Calculated properties

Within hybrid DFT (HSE06), Cd2 O3 Sr1 in Immm is found to have a calculated minimum direct band gap of 2.07 eV, a calculated band gap in the presence of spin-orbit coupling of 1.35 eV, a volumetric mass density of 6.66 g/cm3 and a signed distance to the hull of all other phases (positive above) of 75 meV/atom. Ho2O3 in C2/m was studied in hybrid DFT (HSE06) (remark: 4f levels left out), where its calculated minimum direct band gap equals 5.86 eV. When Ho2O3 (Ia-3) is measured, the band gap is 5.3 eV. Within hybrid DFT (HSE06), MgHg2Te3 in Imm2 is found to have a calculated minimum direct band gap of 1.00 eV. Cd1 S4 Zn3 in P-43m was studied in HSE06+D3, where its calculated minimum direct band gap equals 3.04 eV, its volumetric mass density equals 4.43 g/cm3 and its signed distance to the hull of all other phases (positive above) equals 15 meV/atom. Experiment gives Cd0.25Zn0.75S (alloy, P63mc) a band gap of 3.2 eV (film, optical absorption). Ba3BP3O12 in Ibca was studied in PBE0, where its calculated minimum direct band gap equals 7.64 eV, its calculated band gap in the presence of spin-orbit coupling equals 7.63 eV, its volumetric mass density equals 4.12 g/cm3 and its signed distance to the hull of all other phases (positive above) equals 3 meV/atom. As measured, it has a density of 4.17 g/cm³ (orthorhombic, calculated from X-ray cell). Ce1 O5 V2 in Pbam was studied in hybrid DFT (HSE06), where its calculated minimum direct band gap equals 1.38 eV. Within hybrid DFT (HSE06), Ba7Mo4O19 in C2/m is found to have a calculated minimum direct band gap of 3.69 eV, a volumetric mass density of 6.16 g/cm3 and a signed distance to the hull of all other phases (positive above) of 17 meV/atom. Within hybrid DFT (HSE06), beta-As$_{2}$Te$_{3}$ is found to have a calculated minimum direct band gap of 0.60 eV. Experimentally, As2Te3 (monoclinic, C2/m) has a band gap of 1.0 eV (0 K).